{"compound": "TiGaAl2Sb4", "space_group": "P-4m2", "method": "PBE", "mean density of states in a window of roughly ±0.2 eV centred on EF [states/eV per atom]": 0.564, "spin polarization around the Fermi energy [%]": 99.47, "polycrystalline shear modulus in the Voigt-Reuss-Hill approximation [GPa]": 16.17, "polycrystalline Young's modulus (Hill) [GPa]": 43.49, "elastic stiffness c11 [GPa]": 76.12, "elastic stiffness c12 [GPa]": 24.11}
{"compound": "Ag5NiSn2", "space_group": "Pm", "system": "+1% biaxial strain in the (100) plane", "method": "PBE", "mean density of states in a window of roughly ±0.2 eV centred on EF [states/eV per atom]": 0.381}
{"compound": "PdNi3", "space_group": "Pmmm", "method": "PBEsol", "mean density of states in a window of roughly ±0.2 eV centred on EF [states/eV per atom]": 1.634, "average Fermi velocity [10⁵ m/s]": 2.238, "spin polarization around the Fermi energy [%]": -79.85, "highest spin magnetic moment among all atomic sites [μB]": 0.773}
{"compound": "Pb2CGe", "space_group": "P-6m2", "method": "r2SCAN", "mean density of states in a window of roughly ±0.2 eV centred on EF [states/eV per atom]": 0.819}
{"compound": "VNbS4", "system": "freestanding sheet, +4% biaxial strain in its plane", "method": "LDA", "mean density of states in a window of roughly ±0.2 eV centred on EF [states/eV per atom]": 0.869, "spin polarization around the Fermi energy [%]": -21.76, "highest spin magnetic moment among all atomic sites [μB]": 0.458, "E_strain [meV per atom]": 40.30, "average in-plane stress (tensile positive) [N/m]": 5.095}
{"compound": "W2Mo2STe7", "system": "freestanding sheet, +2.25% biaxial strain in its plane", "method": "LDA", "mean density of states in a window of roughly ±0.2 eV centred on EF [states/eV per atom]": 0.308}
{"compound": "LaMn2Si2", "space_group": "I4/mmm", "method": "RPBE", "mean density of states in a window of roughly ±0.2 eV centred on EF [states/eV per atom]": 0.643, "spin polarization around the Fermi energy [%]": -25.13, "highest spin magnetic moment among all atomic sites [μB]": 2.017, "measured": "ordered moment = 2.74 μB (for Mn, 4.2 K, neutron powder diffraction)"}
{"compound": "Ag3CuNi2Sn2", "space_group": "Pm", "system": "-1% uniaxial strain along [001]", "method": "r2SCAN", "remark": "doubtful: the average over energy may be far from the value at the Fermi level itself, and can even change the other way", "mean density of states in a window of roughly ±0.2 eV centred on EF [states/eV per atom]": 0.409}